At the DFT (PBEsol) level, MgLa6Al (space group P4/mmm, no. 123) shows a lowest optical phonon at the zone centre (negative if imaginary) of 26.66 cm⁻¹.

At the RPBE level, PbMgSSe (space group R3m, no. 160) shows a volume of 30.0 Å³ per atom.

According to hybrid DFT (HSE06), ordered GeS0.75Se0.25 (space group R-3m, no. 166) (remark: doubtful: the step to a band edge, which was taken from another method's bands, may not hold here) has a calculated band gap of 0.00 eV.

At the PW91 level, zinc blende copper(I) iodide shows a Poisson's ratio (Hill average) of 0.332, a longitudinal speed of sound in a polycrystal of 3.249 km/s, a transverse speed of sound in a polycrystal of 1.629 km/s and an elastic Debye temperature of 179.0 K. When it is measured, the longitudinal speed of sound is 2.797 km/s (zincblende, single crystal, 300 K, Hill average of single-crystal constants, ultrasonic pulse) and the Debye temperature is 181 K (zincblende).

According to PBE+D3(BJ), TiMoSSe3 (space group P3m1, no. 156) (-1% equibiaxial strain in (0001)) has a density of states within about 0.4 eV of the Fermi level of 0.287 states/eV per atom, an energy relative to the unstrained cell of 2.686 meV/atom and a mean in-plane stress, positive in tension of -1.998 GPa.

At the DFT (PBE) level, rock-salt HfN (space group Fm-3m) shows a volume of 11.7 Å³ per atom. When it is measured, the volume is 11.53 Å³/atom (diffraction).

According to DFT (LDA), t-zirconia (at p = 6 GPa) has a static permittivity of 32.7. As measured, ZrO2 (tetragonal, P42/nmc) at ambient pressure has a static permittivity of 26 (ceramic, 298 K, at 100 kHz).

According to GLLB-SC, silica (space group P6422, no. 181) has a calculated smallest direct gap of 9.982 eV. As measured, SiO2 (P42/mnm) has an optical gap of 8.75 eV (single crystal, 290 K, optical absorption threshold).

At the DFT (PBE) level, VTiCN (space group R3m, no. 160) (ε_[0001] = -1%, uniaxial) shows a density of states within about 0.2 eV of the Fermi level of 0.404 states/eV per atom and a mean Fermi velocity of 4.521 10⁵ m/s.

According to DFT (PBEsol), WMoO6 (space group P21) (+2.25% uniaxial strain along [100], other dimensions held) (remark: doubtful: a control may not isolate what it is meant to, or may not be quite as described) has a hole mass (harmonic mean over directions) of 1.747 m_e, an energy relative to the unstrained cell of 2.541 meV/atom and a uniaxial stress, positive in tension of 2.869 GPa.

According to PET-OMat-S (machine-learned potential), LiYTe2 (space group R3m, no. 160) has an elastic constant C44 of 2.43 GPa, a Poisson's ratio (Hill average) of 0.398, a longitudinal speed of sound in a polycrystal of 2.515 km/s, a transverse speed of sound in a polycrystal of 1.034 km/s and an elastic Debye temperature of 104.0 K.

At the DFT (PBE) level, Pb6SnS7 (space group R-3m, no. 166) (at p = 4.5 GPa) shows a lattice constant a of 4.130 Å, a lattice constant c of 70.84 Å, a density of 7.553 g/cm³, a mean distance to the nearest neighbour of 2.914 Å, a shortest distance from Pb to its first shell of neighbours of 2.927 Å and a longest distance from Pb to its first shell of neighbours of 2.936 Å.

At the GFN1-xTB (tight binding) level, cubic indium phosphide (space group F-43m, no. 216) (-0.5% equibiaxial strain in (001)) shows a volume of 26.6 Å³ per atom. Experimentally, unstrained InP (F-43m) has a volume of 25.41 Å³/atom (diffraction).

According to r2SCAN+D3(BJ), ScInSe3 (space group P3m1) has an energy of formation of -1.14 eV per atom.

At the PET-MAD-S 1.6 (machine-learned potential) level, Al2GaP3 (space group Cc, no. 9) (+1.5% equibiaxial strain in (001)) shows a volume of 20.9 Å³ per atom.

At the SevenNet-0 (machine-learned potential) level, NbZr3O8 (space group R-3m, no. 166) (at p = 2.5 GPa) shows a volume of 11.1 Å³ per atom.

According to LDA (VWN), InAl2PAs2 (space group I-4m2, no. 119) (at p = 2 GPa) has a hole mass (harmonic mean over directions) of 0.200 m_e.

At the DFT (LDA) level, AlAsO4 (space group P3121) (on the lattice of AlPO4) shows a calculated band gap of 3.95 eV.

According to DFT (PBEsol), CuAlNCl (space group R3m, no. 160) has a density of states within about 0.2 eV of the Fermi level of 0.462 states/eV per atom and a mean Fermi velocity of 2.477 10⁵ m/s.

At the DFT (PBEsol) level, hcp Sc (space group P63/mmc) shows a density of states within about 0.4 eV of the Fermi level of 1.699 states/eV per atom, a shear modulus (Hill average) of 34.44 GPa, a Young's modulus (Hill average) of 86.10 GPa, an elastic constant C11 of 107.1 GPa, an elastic constant C12 of 38.97 GPa and an elastic constant C13 of 29.74 GPa. Measurements on it find a shear modulus of 29.1 GPa (CRC handbook value), a Young's modulus of 75.2 GPa (298 K), a C11 of 99.3 GPa (hcp, single crystal, 298 K), a C12 of 45.7 GPa (α, hexagonal close-packed, single crystal, 293 K, adiabatic) and a C13 of 29.4 GPa (295 K, measured values compiled by Hearmon).

At the rev-vdW-DF2 level, Ge3BiGaTe6 (space group R3m, no. 160) (+2.4% equibiaxial strain in (0001)) shows a strain normal to the (0001) plane of -2.949 %.

According to DFT (LDA), BaSr2P2O8 (space group R-3m, no. 166) has a calculated smallest direct gap of 5.303 eV.

According to PET-OMat-S (machine-learned potential), ZrVSe4 (space group P4/mmm, no. 123) has a volume of 22.1 Å³ per atom.

At the DFT (PBE) level, PtAu (space group R-3m, no. 166) shows a density of states within about 0.2 eV of the Fermi level of 0.584 states/eV per atom, a mean Fermi velocity of 6.374 10⁵ m/s, a shear modulus (Hill average) of 42.19 GPa, a Young's modulus (Hill average) of 117.3 GPa, an elastic constant C11 of 272.9 GPa and an elastic constant C12 of 140.5 GPa.

According to r2SCAN+D3(BJ), tellurium dibromide (space group P42/mnm, no. 136) (at p = 4 GPa) has a lattice constant a of 7.455 Å, a lattice constant c of 3.633 Å, a density of 4.727 g/cm³, a mean distance to the nearest neighbour of 2.756 Å, a shortest distance from Te to its first shell of neighbours of 2.756 Å and a longest distance from Te to its first shell of neighbours of 2.756 Å. In the lab, TeBr2 (phase not stated) at ambient pressure shows a density of 5.24 g/cm³.

According to DFT (PBEsol), Cs2TiCl3Br3 (space group R3m) (at 4.5 GPa) has a calculated smallest direct gap of 1.462 eV.

At the SevenNet-l3i5 (machine-learned potential) level, HfZr (space group P-6m2) shows an energy of formation of 0.00 eV per atom.

At the GW (G0W0 from PBE) level, SnSiO4 (space group Cmmm) shows a calculated smallest direct gap of 4.193 eV.

According to DFT (PBEsol), hafnium disilicide (space group Immm, no. 71) has a calculated band gap of 0.00 eV. Measurements on HfSi2 (Cmcm) find a band gap of 0 eV (metallic, no gap).

According to DFT (r2SCAN), L12 AgAu3 (space group Pm-3m, no. 221) (+1% equibiaxial strain in (001)) has a calculated band gap of 0.00 eV.

At the rev-vdW-DF2 level, alpha-calcium fluoride shows a mean electron mass of 0.55 electron masses.

At the SevenNet-l3i5 (machine-learned potential) level, HfSnO4 (space group Cmmm, no. 65) shows a volume of 12.7 Å³ per atom.